DFT (PBEsol) gives La2FeSnO6 (R-3, rhombohedral) (remark: not the ground state) a largest spin moment on one atom of 3.417 μB.
DFT (PBEsol) predicts that Hg2Zn3Se3Te2 (R3m, rhombohedral) has a bulk modulus of 52 GPa.
PET-OMAD-S (machine-learned potential) predicts that Ca4IrCu (C2/c, monoclinic) (remark: without LO-TO splitting) has a highest zone-center phonon of 239 cm⁻¹.
DFT (r2SCAN) gives RbNa2Au3BiSb (R3m) a volume of 27.7 Å³ per atom.
As measured, TiO2 (I41/amd) has a band gap of 3.4 eV. DFT (r2SCAN) gives anatase TiO2 a calculated band gap of 2.53 eV.
DFT (r2SCAN) gives CaAg2Ga2 (I4/mmm, tetragonal) a lattice constant a of 4.410 Å and a lattice constant c of 10.54 Å.
MACE-MPA-0 (machine-learned potential) gives the (010) surface of PbSn5Se6 (C2/m) (19.0 Å film) a surface energy of 0.25 J/m².
DFT (PBEsol) predicts that chlorine replacing oxygen (Cl_O) in TlSbO3 (R-3, rhombohedral) (1-in-18 replacement) has a net spin moment of the cell of 1 μB and a largest spin moment on one atom of 0.152 μB.
MACE-MPA-0 (machine-learned potential) gives Ba2Cu3O5 (Immm) a shear modulus (Hill average) of 34.65 GPa, a Young's modulus (Hill average) of 89.40 GPa, a Poisson's ratio (Hill average) of 0.290, a longitudinal speed of sound in a polycrystal of 4.322 km/s, a transverse speed of sound in a polycrystal of 2.350 km/s and an elastic Debye temperature of 320.6 K.
DFT (r2SCAN) predicts that aluminum replacing vanadium (Al_V) in trirutile Ta2VO6 (1-in-4 replacement) (remark: not the ground state; doubtful: the moment doesn't fit the electron count, so bands are partly filled on this k-mesh) has a net spin moment of the cell of 8.651 μB and a largest spin moment on one atom of 2.192 μB.
hybrid DFT (HSE06) gives a neutral sulfur vacancy defect (Vac_S) (site 3 of 3) in Cd2Zn4S3Se3 (P3m1, trigonal) (48-atom simulation cell, with respect to the elemental phases) a formation energy of 3.88 eV.
DFT (r2SCAN) predicts that the (100) facet of Al4PAs2Sb (I-42m, tetragonal) (8.6 Å thick layer) has an ionization energy of 5.01 eV.
rev-vdW-DF2 predicts that TiWB2 (Pmc21, orthorhombic) has a density of states within about 0.2 eV of the Fermi level of 0.196 states/eV per atom.
DFT (PBEsol) gives Zr substituting for Hf (next to 4 C and 2 N) in Hf2NbCN2 (I4mm) (1 in 10) a substitution energy of 0.09 eV.
MS-B86bl gives a neutral copper vacancy defect (Vac_Cu) in Nb5Pt4Cu (P4/mmm, tetragonal) (40-atom simulation cell, with respect to the elemental phases) (remark: doubtful: it includes the strain energy of another functional's geometry) a formation energy of 2.40 eV.
N12 gives a 2D form of Ta2W2MoS10 (Cm, monoclinic) (layer count 1) an ionization energy of 5.61 eV.
DFT (PBEsol) gives hafnium replacing titanium (Hf_Ti) (site 1 of 3) in Ti5Co3 (P4/mmm, tetragonal) (1-in-20 replacement) a density of states within about 0.4 eV of the Fermi level of 0.987 states/eV per atom, a spin polarisation near the Fermi level of 0.12 %, a net spin moment of the cell of 2.266 μB and a largest spin moment on one atom of 0.468 μB.
DFT (r2SCAN) predicts that a 2D form of WTe2 (P-6m2, hexagonal) (layer count 1) has an electron affinity of 3.67 eV.
N12 gives SiGe3S4Se4 (P1, triclinic) (remark: doubtful: it includes the strain energy of another functional's geometry) an energy of mixing from SiSSe and GeSSe in the P21/c structure of -0.129 meV/atom.
DFT (PBEsol) predicts that Eu2Mg4SiGe3 (Amm2) has a density of 4.998 g/cm³, a mean distance to the nearest neighbour of 2.725 Å, a lattice constant a of 6.130 Å, a lattice constant b of 6.123 Å, a lattice constant c of 11.46 Å and a mean distance from Ge to its 5 nearest neighbours of 2.668 Å.
Experiment gives Fe3Al (Fm-3m) a density of 6.7 g/cm³. DFT (PBEsol) gives Fe3Al (Immm, orthorhombic) a density of 7.120 g/cm³, a mean distance to the nearest neighbour of 2.451 Å and a mean distance from Al to its 8 nearest neighbours of 2.451 Å.
rev-vdW-DF2 predicts that a sheet of InGaS2 (P63mc) (2 layers) has a cleavage energy of 0.27 J/m².
HISS predicts that the (110) facet of AcSCl (F-43m, cubic) (12.3 Å thick layer) has an ionization energy of 5.90 eV.
DFT (r2SCAN) gives the (11-20) facet of Sc2InS (R3m, rhombohedral) (5.3 Å thick layer) a mean distance to the nearest neighbour of 2.630 Å, a distance between the film's outermost nuclei of 4.029 Å and a shortest distance between two atoms of 2.488 Å.